DFT results

* Sn3CdS3Te [Pmm2, #25]: GGA-PBE energy of formation -0.34 eV/atom
* PZO [Amm2, #38], at a pressure of 3 GPa: GGA-PBEsol volume 14.2 Å³/atom; vs measured: PbZrO3 (Amm2) at ambient pressure: volume 14.36 Å³/atom (diffraction)
* InSb3Se6, 2D slab: HSE06@PBE computed smallest direct gap 1.450 eV
* TiRuCN [P6_3mc, #186], lattice fixed to that of RuCrCN: r²SCAN density of states within about 0.2 eV of the Fermi level 0.350 states/eV per atom
* Co4VSi10 [I4/mmm, #139]: GGA-PBE volume 13.4 Å³/atom
* Hf4CN2 [I-4m2, #119]: PET-OMat-S (machine-learned potential) elastic constant C44 119.5 GPa, Poisson's ratio (Hill average) 0.248, longitudinal speed of sound in a polycrystal 5.471 km/s, transverse speed of sound in a polycrystal 3.165 km/s, elastic Debye temperature 438.6 K
* WC-type tantalum mononitride: vdW-DF volume 11.2 Å³/atom; vs measured: volume 10.78 Å³/atom (diffraction)
* Sc2GeSiO7 [C2/m, #12], C2/m-type order, 0% pairs of dissimilar atoms: rigid-ion Morse (force field) volume 12.1 Å³/atom
* NiCo3Si8 [R-3m, #166], at a pressure of 5 GPa: GGA-PBE lattice constant a 3.759 Å, lattice constant c 36.91 Å, density 5.074 g/cm³, mean distance to the nearest neighbour 2.282 Å, shortest distance from Si to its first shell of neighbours 2.260 Å, longest distance from Si to its first shell of neighbours 2.670 Å
* MoW2Nb [P2/m, #10], (001)-plane biaxial strain: +2%, cell clamped out of plane: AM05 density of states within about 0.2 eV of the Fermi level 0.426 states/eV per atom, mean Fermi velocity 7.499 10⁵ m/s, energy relative to the unstrained cell 24.21 meV/atom, mean in-plane stress, positive in tension 11.71 GPa
* MoTi5N6 [C2/m, #12], under uniaxial strain of -3.6% in the [001] direction: SCAN density of states within about 0.4 eV of the Fermi level 0.417 states/eV per atom
* W3NbSi8 [Cmmm, #65], under uniaxial strain of +1% in the [010] direction: MACE-MPA-0 (machine-learned potential) energy relative to the unstrained cell 2.398 meV/atom, uniaxial stress, positive in tension 5.591 GPa
* Zn5CdS3Se3 [P3m1, #156], shear strain of +0.75% between the [1-100] and [11-20] directions: optB88-vdW hole mass (harmonic mean over directions) 0.328 m_e
* B2 NiAl: EAM (force field) shear modulus (Hill average) 24.29 GPa, Young's modulus (Hill average) 67.38 GPa, elastic constant C11 104.1 GPa, elastic constant C12 97.25 GPa, elastic constant C44 65.40 GPa, Poisson's ratio (Hill average) 0.387; vs measured: shear modulus 71.5 GPa (polycrystal, 295 K), Young's modulus 193 GPa (polycrystal, 295 K), C11 199 GPa, C12 143.2 GPa (B2), C44 116.8 GPa (single crystal), Poisson's ratio 0.318 (ultrasonic pulse-echo)
* In2Sb4Te9, sheet: r²SCAN ionization energy 5.09 eV
* LiC6 [P6/mmm, #191], -3% biaxial strain parallel to (0001): PET-OMAD-S (machine-learned potential) volume 7.9 Å³/atom
* ZnMgSiO4 [C2/m, #12], -3% strain along the [010] axis, no transverse cell relaxation: HSE06@PBE computed smallest direct gap 5.554 eV
* Li2ZrWO6 [R3]: MACE-MPA-0 (machine-learned potential) lowest optical phonon at the zone centre (negative if imaginary) 132.0 cm⁻¹
* RuFe3Pb4 [R3]: PET-OMat-S (machine-learned potential) energy of formation 0.56 eV/atom
* lithium orthothiophosphate [I-42m, #121], +1.5% biaxial strain parallel to (110): MACE-MPA-0 (machine-learned potential) volume 20.1 Å³/atom
* Bi4OSe4Te [Cm]: GGA-PBE (remark: doubtful: it includes the strain energy of another functional's geometry) energy of formation -0.41 eV/atom
* Ru3NbTi2 [P4/mmm, #123]: MACE-MPA-0 (machine-learned potential) shear modulus (Hill average) 71.62 GPa, Young's modulus (Hill average) 193.7 GPa, elastic constant C11 365.9 GPa, elastic constant C12 123.4 GPa, elastic constant C13 175.2 GPa, elastic constant C33 284.8 GPa
* zirconium titanate [I-4m2, #119], -1% biaxial strain parallel to (001): GW (G0W0 from PBE) computed band gap 3.90 eV; vs measured: unstrained ZrTiO4 (alloy, Pbcn): band gap 3.65 eV (diffuse reflectance at room temperature)
* SbBN2 [Pmmn, #59]: r²SCAN (remark: doubtful: it includes the strain energy of another functional's geometry) energy of formation 0.19 eV/atom